{"formula": "delafossite silver indium oxide", "sg": "R-3m, no. 166", "xc": "WC", "calculated minimum direct energy gap [eV]": 1.004, "observed": "smallest direct gap 3.0 eV (3-layer polytype, powder, diffuse reflectance)"}
{"formula": "diamond (carbon)", "case": "(110) in-plane biaxial strain of +1.5%", "xc": "LCBOP (force field)", "average volume per atom [A^3/atom]": 5.8, "observed": "unstrained C (Fd-3m): volume 5.67 Å³/atom (293 K, diffraction)"}
{"formula": "Hg3Zn2Te5", "sg": "I-4m2", "case": "-1.2% uniaxial strain along [001]", "xc": "BEEF-vdW", "average volume per atom [A^3/atom]": 34.8}
{"formula": "Hg5SSeTe3", "sg": "Cm, no. 8", "xc": "DFT (PBEsol)", "VRH shear modulus G [GPa]": 14.23, "E_VRH [GPa]": 38.67, "maximum zone-centre vibrational frequency of the computational cell [cm^-1]": 235.8, "Poisson's ratio from the Hill-averaged bulk and shear moduli": 0.359, "longitudinal sound speed in the polycrystalline material [km/s]": 2.851, "aggregate shear-wave velocity V_S [km/s]": 1.338}
{"formula": "Ge2Sn3", "sg": "R3m, no. 160", "case": "(0001) in-plane biaxial strain of +4.5%", "xc": "PET-OMAD-S (machine-learned potential)", "lowest zone-center optical phonon frequency (negative if imaginary) [cm^-1]": 27.24}
{"formula": "YHBr2", "sg": "P63/mmc, no. 194", "case": "(0001) in-plane biaxial strain of -1.2%", "xc": "rSCAN", "calculated E_g [eV]": 3.98}
{"formula": "ZrTiSi", "sg": "Ima2", "xc": "HSE06 hybrid DFT", "calculated E_g [eV]": 0.00}
{"formula": "Ba2CN2F2", "sg": "P-3m1, no. 164", "xc": "PET-MAD-S 1.6 (machine-learned potential)", "average volume per atom [A^3/atom]": 20.1}
{"formula": "Ta2RhSi2", "sg": "P4/mbm, no. 127", "xc": "optB88-vdW", "formation enthalpy [eV per atom]": -0.49}
{"formula": "Ga3NAs2", "sg": "P3m1, no. 156", "case": "(10-10) in-plane biaxial strain of +2.4%", "xc": "HSE06 hybrid DFT", "DOS near E_F (about ±0.2 eV) [states/eV per atom]": 0.061, "ΔE vs. the undeformed cell [meV atom⁻¹]": 10.50, "average in-plane normal stress (+ tensile, − compressive) [GPa]": 3.646}
{"formula": "Ba3SrO4", "sg": "Pm-3m, no. 221", "xc": "DFT (PBEsol)", "remark": "doubtful: the cell and its end members may not have kept one structure", "energy of mixing ΔE_mix (reference states: BaO and SrO, both in space group Fm-3m) [meV atom⁻¹]": 31.95}
{"formula": "NbZnPt2", "sg": "P4/mmm, no. 123", "xc": "PBEsol+DMFT", "max. long-lived d moment (PM state) [Bohr magnetons]": 0.283, "largest unscreened (instantaneous) d-shell local moment [Bohr magnetons]": 1.774, "quasiparticle mass renormalization": 1.143}